In experiments on Co2TiO4 (alloy, Fd-3m), the ordered moment is 2.11 μB (for Co, 1.6 K, neutron powder diffraction). At the DFT (r2SCAN) level, Co2TiO4 (Imma, no. 74) shows a largest spin moment on one atom of 2.620 μB.